DFT results

tetragonal AlIr2MnY (space group I-4m2, No. 119)
functional: HSEsol
remark: not the ground state
V/N: 17.7 A^3/atom

monoclinic LaNbO4 (space group C2/m, No. 12)
functional: DFT-HSE06
calculated minimum direct energy gap: 5.138 eV
expt.: LaNbO4 (C2/c): optical gap 4.35 eV (from a fit that allows for excitons, at an unstated temperature, by diffuse reflectance, on a powder)

cubic Cu4RuTi (space group F-43m, No. 216), lattice fixed to that of TiAgCu4
functional: DFT-PBEsol
electron-phonon resistivity at 300 K: 116.1 μΩ-cm

orthorhombic PbTi3 (space group Cmcm, No. 63)
functional: DFT-HSE06
E_f: -0.09 eV per atom

Au (space group Im-3m)
functional: DFT-PBEsol
average DOS within approximately ±0.4 eV of the Fermi level: 0.277 states/eV per atom

BaCaLa2Cu (space group P4/mmm)
functional: DFT-r2SCAN
average DOS within approximately ±0.2 eV of the Fermi level: 1.374 states/eV per atom
free-carrier plasma energy averaged over all directions: 2.499 eV
intraband plasma frequency ω_p (E ∥ ab): 2.331 eV
c-axis Drude plasma frequency: 2.806 eV
(ρλ)_avg over directions: 23.62 10⁻¹⁶ Ω m²
product of resistivity and electron mean free path in the ab plane: 29.25 10⁻¹⁶ Ω m²

CaCuAs (space group P63/mmc)
functional: DFT-HSE06
remark: doubtful: it includes the strain energy of another functional's geometry
E_f: -0.94 eV per atom

cubic C3Lu4 (space group I-43d, No. 220), lattice fixed to that of Sc4C3
functional: SevenNet-l3i5 (machine-learned potential)
lowest optical phonon frequency at Γ (imaginary shown as negative): 83.52 1/cm

trigonal LiNaS2Zn (space group P3m1, No. 156)
functional: DFT-HSE06
calculated bandgap energy: 3.12 eV
expt.: LiNaS2Zn (alloy, P-3m1): band gap 3.41 eV (UV-Vis transmission)

tetragonal Al4As2NSb (space group I-4, No. 82)
functional: DFT-PBEsol
E_f: -0.42 eV per atom

orthorhombic MgMoO4 (space group Cmcm, No. 63)
functional: PET-OMAD-S (machine-learned potential)
V/N: 13.1 A^3/atom
expt.: MgMoO4 (C2/m): volume 13.23 Å³/atom (293 K, diffraction)

orthorhombic BiOS2Sc (space group Ima2, No. 46)
functional: SevenNet-0 (machine-learned potential)
E_f: -1.49 eV per atom

wurtzite BeTe (space group P63mc, No. 186), biaxially strained by +1.2% in the (0001) plane
functional: PBEsol+D3
calculated minimum direct energy gap: 2.660 eV
expt.: unstrained BeTe (F-43m): smallest direct gap 4.1 eV (298 K)

MgMn3SeTe3 (space group C2)
functional: DFT (LDA)
calculated bandgap energy: 0.73 eV

orthorhombic HfO8Si2Sn (space group Cmm2, No. 35)
functional: mBJ
calculated minimum direct energy gap: 4.440 eV

orthorhombic GeN4SiZr (space group Imma, No. 74)
functional: PET-OMat-S (machine-learned potential)
bulk modulus: 201 GPa

tetragonal LiNaO4S (space group I-4, No. 82)
functional: DFT (LDA)
remark: doubtful
directional harmonic mean hole mass ⟨1/m_h*⟩⁻¹: 7.493 m₀

orthorhombic Nb2Ti3Zn (space group Cmmm, No. 65)
functional: LDA (VWN)
average DOS within approximately ±0.2 eV of the Fermi level: 1.337 states/eV per atom

tetragonal IrRu2 (space group I4/mmm, No. 139)
functional: DFT-r2SCAN
average DOS within approximately ±0.2 eV of the Fermi level: 0.915 states/eV per atom
mean Fermi velocity ⟨v_F⟩: 6.007 10⁵ m/s
free-carrier plasma energy averaged over all directions: 9.322 eV
intraband plasma frequency ω_p (E ∥ ab): 9.614 eV
c-axis Drude plasma frequency: 8.709 eV
(ρλ)_avg over directions: 4.503 10⁻¹⁶ Ω m²

half-Heusler HfCoBi (space group F-43m)
functional: DFT (LDA)
remark: without LO-TO splitting
highest Γ-point phonon frequency: 229 1/cm

In4N3P (space group P3m1)
functional: DFT-HSE06
calculated bandgap energy: 0.00 eV

orthorhombic Au2Se3Si (space group Cmc21, No. 36)
functional: HSE06+D3
calculated bandgap energy: 2.04 eV

tetragonal Ag2BaSi2 (space group I4/mmm, No. 139)
functional: r²SCAN+SOC
E_f: -0.27 eV per atom

orthorhombic Nb2O5 (space group Pmmn, No. 59)
functional: DD-RSH-CAM
calculated minimum direct energy gap: 5.379 eV
expt.: Nb2O5 (orthorhombic, Pbam): band gap 3.5 eV

orthorhombic Au2CsO4Rb (space group Amm2, No. 38), at p = 1 GPa
functional: DFT-HSE06
length of lattice vector a: 5.997 angstrom
lattice constant b: 4.825 angstrom
c lattice constant: 12.50 angstrom
mass per unit volume: 6.208 g/cm3
mean nearest-neighbor separation: 2.213 angstrom
shortest Cs–neighbor distance in the first coordination shell: 2.894 angstrom

rhombohedral Al4As4InP (space group R3m, No. 160)
functional: DFT-HSE06
calculated minimum direct energy gap: 1.895 eV

tetragonal AgAlS4Sn (space group I-4, No. 82)
functional: r²SCAN+D3(BJ)-ATM+SOC
V/N: 23.7 A^3/atom

monoclinic BiK2LaS4 (space group P2/m, No. 10)
functional: DFT-r2SCAN
E_f: -1.59 eV per atom

Mg4AuAl (space group I422)
functional: PET-OMAD-S (machine-learned potential)
E_f: -0.25 eV per atom

Hf2GeSb3 (space group P-4m2)
functional: PET-OMat-S (machine-learned potential)
lowest optical phonon frequency at Γ (imaginary shown as negative): 66.39 1/cm

hexagonal AuBaGe (space group P-6m2, No. 187)
functional: LDA (VWN)
average DOS within approximately ±0.2 eV of the Fermi level: 0.866 states/eV per atom
mean Fermi velocity ⟨v_F⟩: 3.363 10⁵ m/s

orthorhombic GeHfO8Pb2 (space group Imm2, No. 44)
functional: DFT-PBEsol
G_VRH: 62.22 GPa
VRH Young's modulus: 166.6 GPa
isotropic Poisson ratio (VRH): 0.339
polycrystalline longitudinal elastic wave velocity v_l: 5.383 km s⁻¹
polycrystalline transverse sound velocity: 2.657 km s⁻¹